Simulation summary

monoclinic Sr2Ta2O7 in C2/m, no. 12, at the lattice parameters of Sr2Bi2O7 | B1WC | theoretical smallest direct gap 5.721 eV; vs expt.: unstrained Sr2Ta2O7 (Cmcm): band gap = 4.6 eV
monoclinic InGa6P4Sb3 in Cm, no. 8, uniaxial [010] strain of +1.5% | HSE06 | theoretical smallest direct gap 0.813 eV | median optical transition energy 4.251 eV
half-Heusler TiCoSb | GW (G₀W₀@PBE) | theoretical smallest direct gap 2.084 eV
C10H6In2F4N4 in C2/m | HISS | theoretical smallest direct gap 4.981 eV
monoclinic SrTa2Sb2O11 in Cm, no. 8 | r2SCAN+rVV10 | theoretical smallest direct gap 2.622 eV
Sr2Y2O5 in P4/mmm | HISS | theoretical smallest direct gap 4.692 eV
monoclinic Al3B2As4Sb in Cm, no. 8 | BEEF-vdW | theoretical smallest direct gap 1.023 eV
trigonal ordered Si0.5Ge0.5C in P3m1, no. 156, pressurized to 8 GPa | r2SCAN0 | theoretical smallest direct gap 5.326 eV
orthorhombic MgZn4Se4Te in Imm2, no. 44, (001)-plane biaxial strain: -3.6% | TASK | theoretical smallest direct gap 2.616 eV
RbBiS2 in R-3m | HSE06 | theoretical smallest direct gap 2.479 eV
ordered Hf0.8Zr0.2Se2, free-standing 2D crystal, strained +1.5% along both in-plane axes | HISS+SOC | theoretical smallest direct gap 2.362 eV
tetragonal CdAl2Se4 in I-4, no. 82, at the lattice parameters of CdAl2S4 | HSE06@PBE | theoretical smallest direct gap 3.287 eV; vs expt.: unstrained CdAl2Se4 (I-4): band gap = 3.07 eV (single crystal, 85 K, transmittance and reflectance)